GGA-PBEsol run on Ga5P3As2 (space group Imm2) finished: directionally averaged hole effective mass (harmonic mean) = 0.161 m0, arithmetic mean of the Voigt and Reuss shear moduli = 48.98 GPa, VRH-averaged elastic modulus E = 121.6 GPa, Hill-averaged Poisson ratio = 0.241, calculated Vickers hardness (empirical relation) = 7.395 GPa
PBE+U run on tetragonal Gd3In4Si (space group I4/mcm) finished: volume = 25.6 Å³/atom
GGA-PBE run on C15 LaPt2 (space group Fd-3m) finished: volume = 20.3 Å³/atom; vs observed: volume 19.43 Å³/atom (diffraction)
HSE06@PBE run on GaS, two-dimensional crystal, uniaxial ΔL/L0 = +0.8% along the in-plane direction orthogonal to a shortest lattice vector finished: calculated lowest direct band-gap energy E_dir = 3.335 eV
GGA-PBEsol run on PbVO2Se (space group P4/mmm) finished: volume = 15.4 Å³/atom
CHGNet 0.3.0 (machine-learned potential) run on orthorhombic CoSiV (space group Pnma), biaxial ε∥ = -3%, (100) plane finished: ΔE vs. the undeformed cell = 8.503 meV per atom, ⟨σ∥⟩ (tension positive) = -4.513 GPa
GGA-PBE run on rhombohedral S2YZr (space group R-3m), under an applied pressure of 9 GPa finished: DOS within ~0.2 eV of EF = 0.440 states/eV per atom, ⟨vF⟩ = 7.749 10⁵ m/s
LDA run on GeIn2Te4, sheet finished: work function Φ = 5.39 eV
LDA run on diamond-cubic Ge (space group Fd-3m) (remark: without LO-TO splitting) finished: highest phonon wavenumber at q = 0 (without LO–TO splitting) = 289 1/cm; vs observed: highest zone-centre phonon 300.5 cm⁻¹ (diamond cubic, 300 K, micro-Raman spectroscopy)
GGA-PBE run on InAl3Sb4 (space group Pmm2) finished: formation energy = -0.15 eV atom⁻¹
GGA-PBEsol run on monoclinic ordered PdGe0.5Si0.5 (space group P2_1/m), biaxial ε∥ = +2.4%, (001) plane finished: maximum distance from Pd to its first-shell neighbors = 3.042 Å, ε⊥ (normal to the (001) plane) = -2.450 %
r²SCAN run on orthorhombic N2NbV (space group Pmm2) finished: DOS within ~0.2 eV of EF = 0.107 states/eV per atom